First-principles data

PET-OMat-S+D3(BJ) (machine-learned potential) predicts that a sheet of Hf2TiS5Se (space group Cm) (1 layer) has a cleavage energy of 0.42 J/m².

DFT (LDA) gives Sb incorporated on the As sublattice (Sb_{As}) (next to 1 As and 3 Re) in Re3As7 (space group Im-3m) (1/28 substitution) (remark: doubtful: it includes the strain energy of another functional's geometry) a substitution energy of 0.55 eV.

r2SCAN+rVV10 predicts that Cr incorporated on the Ge sublattice (Cr_{Ge}) in Y5Ge3 (space group P6_3/mcm) (1/12 substitution) (remark: doubtful) has a net spin magnetic moment per cell of 3.715 Bohr magnetons.

DFT-HSE06 gives a (10-10) slab of In3CuCa3Si2 (space group P-62m) (6.2 Å thick film) an electronic DOS in a window of about ±0.2 eV centered on the Fermi energy of 0.613 states/eV per atom.

DFT-HSE06 gives a (010) slab of Ga2InP2Sb (space group Imm2) (8.2 Å thick film) a calculated E_g of 0.85 eV.

DFT-PBEsol gives Ag2B2SSe3 (space group C2) a frequency of the lowest Γ-point optical mode (negative values denote imaginary frequencies) of 34.98 cm⁻¹, an orientationally averaged electronic relative permittivity ε_r,∞ of 9.208 and a directionally averaged long-wavelength refractive index of 3.034.

HSE03 gives a (010) slab of Mo6WNb3 (space group P2_1/m) (9.0 Å thick film) (remark: doubtful: it includes the strain energy of another functional's geometry) a surface formation energy of 3.03 J/m².

r2SCAN+rVV10 predicts that an ultrathin sheet of Pt2VMoSe8 (space group P2) (1-layer) (remark: doubtful) has a cleavage energy of 0.36 J/m².

DFT (LDA) predicts that a (11-20) slab of Al3Cu3Ag (space group R3m) (6.9 Å thick film) (remark: doubtful: it includes the strain energy of another functional's geometry) has a surface formation energy of 1.33 J/m².

DFT-r2SCAN predicts that a neutral F monovacancy (V_{F}) in PtNaRbF6 (space group P312) (27-atom simulation cell) has a largest host-atom relaxation distance of 0.494 Å.

DFT-r2SCAN gives Ga incorporated on the Ge sublattice (Ga_{Ge}) in FeRuCrGe (space group R3m) (1/8 substitution) (remark: doubtful) a calculated gap between the highest occupied and lowest unoccupied levels of 0.000 eV.

DFT-PBEsol gives Co substituting for Nb in Nb2O5 (space group C2/m) (25% Co) (remark: doubtful: the cells may be in different spin or electronic states, so their differences needn't come from the stated change) an average nearest-neighbor distance at the 5-coordinate dopant site of 1.773 Å and a ΔV/V (per-atom volumes) of -10.37 %.

DFT-r2SCAN gives a neutral Rh vacancy in BaRh2B2 (space group I4/mmm) (25-atom cell) a mean outward relaxation of the nearest neighbours around the defect of -0.152 Å and a largest host-atom relaxation distance of 0.244 Å.

rMS-RPBEl predicts that Bi incorporated on the Ni sublattice (Bi_{Ni}) (site 1 of 2) in V2Ni3O8 (space group Cmce) (1/6 substitution) (remark: doubtful: it includes the strain energy of another functional's geometry) has a substitution energy of 1.50 eV.

HSEsol gives a (100) slab of BiPd8Pt2 (space group C2/m) (6.9 Å thick film) a calculated E_g of 0.00 eV.

DFT-r2SCAN gives Hf2Ti2BiSb (space group I4mm) a V/N of 20.7 Å³ per atom.

TM gives Zr substituting for V in VRh3 (space group Pm-3m) (1 in 8) an electronic DOS in a window of about ±0.4 eV centered on the Fermi energy of 0.720 states/eV per atom.

DFT-HSE06 gives a (11-20) slab of B5PAs3Sb (space group R3m) (6.8 Å thick film) an IP of 5.64 eV.

DFT-HSE06 gives As incorporated on the Nb sublattice (As_{Nb}) in NbInO4 (space group P2/c) (1/4 substitution) a calculated largest gap near E_F of 4.499 eV and a calculated gap between the highest occupied and lowest unoccupied levels of 4.499 eV.

DFT-r2SCAN gives the (101) surface of Y4Sc3 (space group I4/mmm) (3.4 Å film) a vacuum work function of 3.03 eV.

EV93 gives a (100) slab of Ru2LaGeN (space group Cmcm) (7.9 Å thick film) an electronic DOS in a window of about ±0.2 eV centered on the Fermi energy of 0.750 states/eV per atom.

GAM predicts that the (110) surface of NbRu2RhAl2 (space group P4mm) (6.5 Å film) (remark: doubtful: it includes the strain energy of another functional's geometry) has a surface formation energy of 2.50 J/m².

r2SCAN+SOC predicts that a neutral Pd-on-Ru antisite in Zr4RuPd (space group P4/mmm) (24-atom cell, from the pure elements) has an E_form of -0.10 eV.

rVV10 gives an ultrathin sheet of SnHf3Se6Te2 (space group Cm) (2L) (remark: doubtful) a vacuum work function of 5.61 eV.

DFT-r2SCAN gives ordered Sc0.25In0.375Ga0.375N (space group P3m1) a unit-cell parameter a of 3.400 Å and a c-axis length of 21.89 Å.

DFT-PBEsol predicts that Na substituting for Pt (site 3 of 3) in Pt3Al (space group P4/mbm) (1 in 24) (remark: doubtful: a label or description may not fit the structure that was computed) has a substitution energy of 1.20 eV.

LDA+U gives Mg3Zn5O8 (space group Fmm2) a calculated largest gap near E_F of 2.137 eV and a calculated gap between the highest occupied and lowest unoccupied levels of 2.137 eV.

v2-sregTM predicts that Bi2Pd4Ba (space group P4_2/mnm) has an electronic DOS in a window of about ±0.4 eV centered on the Fermi energy of 0.562 states/eV per atom.

DFT-r2SCAN predicts that HgCr2Se4 (space group I41/amd) has an electronic DOS in a window of about ±0.4 eV centered on the Fermi energy of 0.094 states/eV per atom, a spin polarisation in the vicinity of the Fermi level of 60.19 % and a largest atomic spin magnetic moment of 3.074 Bohr magnetons. In experiments on HgCr2Se4 (Fd-3m), the ordered moment is 3 μB (for Cr, 2 K, saturation magnetization per Cr ion).

DFT-HSE06 gives a (11-20) slab of Pt2YbB (space group P6_222) (6.2 Å thick film) (remark: doubtful) an electronic DOS in a window of about ±0.2 eV centered on the Fermi energy of 0.285 states/eV per atom.

r2SCAN+SOC predicts that a neutral Cu monovacancy (V_{Cu}) in Al2CuHf (space group P4/mmm) (vs. pure elements, 32 atoms/cell) (remark: doubtful: it includes the strain energy of another functional's geometry) has an E_form of 1.81 eV.

DFT-r2SCAN gives C incorporated on the N sublattice (C_{N}) (site 3 of 3) in Mo3Nb2N5 (space group P-6m2) (1/20 substitution) an electronic DOS in a window of about ±0.4 eV centered on the Fermi energy of 0.419 states/eV per atom.